Simulation summary

Calculations on CuHfSc2 in P4/mmm, tetragonal with vdW-DF-cx (remark: without LO-TO splitting) yield a highest zone-center phonon of 194 cm-1.
With r2SCAN+D3(BJ), we obtain for ZrSSe in R-3m, rhombohedral (remark: without LO-TO splitting) a highest zone-center phonon of 330 cm-1.
Calculations on Rb4HClBr2 in P2/m (-1% uniaxial strain along [001]) with CHGNet 0.3.0+D3(BJ) (machine-learned potential) (remark: without LO-TO splitting) yield a highest zone-center phonon of 524 cm-1.
With r2SCAN, we obtain for GaInSc2O6 in P-3m1, trigonal ([0001] axis strained uniaxially by -3%) (remark: without LO-TO splitting) a highest zone-center phonon of 689 cm-1.
Calculations on AuNiSr4 in P4/mmm, tetragonal with MACE-MPA-0 (machine-learned potential) (remark: without LO-TO splitting) yield a highest zone-center phonon of 122 cm-1.
With r2SCAN, we obtain for Tl2CdSnTe3Se in Cm (remark: without LO-TO splitting) a highest zone-center phonon of 143 cm-1.
Calculations on delta-SnAu ([11-20] axis strained uniaxially by +1%) with PBEsol (remark: doubtful: the k-mesh, or the interpolation on it, may be too coarse; without LO-TO splitting) yield a highest zone-center phonon of 162 cm-1.
Calculations on TaGeSb in P4/nmm with HSE06 (remark: without LO-TO splitting) yield a highest zone-center phonon of 245 cm-1.
Calculations on SnTi2N in R3m, rhombohedral with PBEsol (remark: without LO-TO splitting) yield a highest zone-center phonon of 564 cm-1.
Calculations on Pb4CGe3 in P-4m2 (-1.5% biaxial strain in the (001) plane) with HSE06 (remark: without LO-TO splitting) yield a highest zone-center phonon of 416 cm-1.
Calculations on ZrHf3Se5Te3 in P3m1, trigonal with r2SCAN+rVV10 (remark: without LO-TO splitting) yield a highest zone-center phonon of 249 cm-1.
Calculations on IrMo2Si3 in P4/mmm, tetragonal (biaxially strained by +3% in the (110) plane) with PBEsol (remark: without LO-TO splitting) yield a highest zone-center phonon of 361 cm-1.
Calculations on Ag4Nb in I4/m, tetragonal with PBEsol (remark: without LO-TO splitting) yield a highest zone-center phonon of 186 cm-1.
With r2SCAN, we obtain for ZnV2O6 in Amm2 (at 8 GPa) (remark: without LO-TO splitting) a highest zone-center phonon of 1079 cm-1. When ZnV2O6 (C2/m) at ambient pressure is measured, the highest zone-centre phonon is 914 cm⁻¹ (powder, Raman).
Calculations on Sc3In2N5 in C2/m, monoclinic (with the lattice vectors of Y2Sc3N5) with LC-ωPBE (remark: without LO-TO splitting) yield a highest zone-center phonon of 589 cm-1.
Calculations on Ti6SeO5 in P-62m, hexagonal (+2% equibiaxial strain in (10-10), other strain components zero) with CHGNet 0.3.0 (machine-learned potential) (remark: without LO-TO splitting) yield a highest zone-center phonon of 368 cm-1.
With r2SCAN, we obtain for Ca2HFCl2 in P-4m2, tetragonal (remark: without LO-TO splitting) a highest zone-center phonon of 965 cm-1.
Calculations on BAl2N3 in Cmc21, orthorhombic with PBEsol (remark: without LO-TO splitting) yield a highest zone-center phonon of 911 cm-1.
With r2SCAN, we obtain for CrLuY2O in P4/mmm, tetragonal (at 15 gigapascals) (remark: without LO-TO splitting) a highest zone-center phonon of 517 cm-1.
With r2SCAN, we obtain for GaMoNbSc in P4mm, tetragonal (biaxially strained by +1% in the (110) plane) (remark: without LO-TO splitting) a highest zone-center phonon of 264 cm-1.
Calculations on coesite (SiO2) (+1% equibiaxial strain in (010), other strain components zero) with PBEsol (remark: without LO-TO splitting) yield a highest zone-center phonon of 1178 cm-1. When unstrained SiO2 (P42/mnm) is measured, the highest zone-centre phonon is 966.2 cm⁻¹ (Raman).
Calculations on InSc2BN4 in Pm, monoclinic with SOGGA (remark: without LO-TO splitting) yield a highest zone-center phonon of 1074 cm-1.
With PBEsol, we obtain for AgCu2Ga in P4/mmm (on the lattice of RhCu2Ga) (remark: doubtful: differences from other cells or methods may come from unequal k-meshes, smearings or other settings; without LO-TO splitting) a highest zone-center phonon of 256 cm-1.
With PET-OMAD-S (machine-learned potential), we obtain for Al3AsSb2 in P-4m2, tetragonal (remark: without LO-TO splitting) a highest zone-center phonon of 345 cm-1.
Calculations on 2H-WTe2 ([0001] axis strained uniaxially by +2%) with r2SCAN+rVV10 (remark: without LO-TO splitting) yield a highest zone-center phonon of 245 cm-1.
Calculations on NiAs-type MgSe in P63/mmc, hexagonal with r2SCAN (remark: without LO-TO splitting) yield a highest zone-center phonon of 374 cm-1.
Calculations on Cd4RbP2Sb in R-3m, rhombohedral (with the lattice vectors of RbCd4P2As) with PBEsol (remark: without LO-TO splitting) yield a highest zone-center phonon of 283 cm-1.
Calculations on Ir3Si2Al in P4/mmm, tetragonal with PBEsol (remark: without LO-TO splitting) yield a highest zone-center phonon of 441 cm-1.
Calculations on NiAl4Sn in P4/mmm with PBEsol (remark: without LO-TO splitting) yield a highest zone-center phonon of 343 cm-1.
With HSE06, we obtain for Y3ZnN in Pmmm, orthorhombic (with the lattice vectors of MgY3N) (remark: without LO-TO splitting) a highest zone-center phonon of 359 cm-1.
Calculations on RaPdBr6 in R-3m with r2SCAN (remark: without LO-TO splitting) yield a highest zone-center phonon of 235 cm-1.
Calculations on AlGa3P2As2 in P3m1, trigonal ([1-100] axis strained uniaxially by +1.6%) with PBEsol (remark: without LO-TO splitting) yield a highest zone-center phonon of 414 cm-1.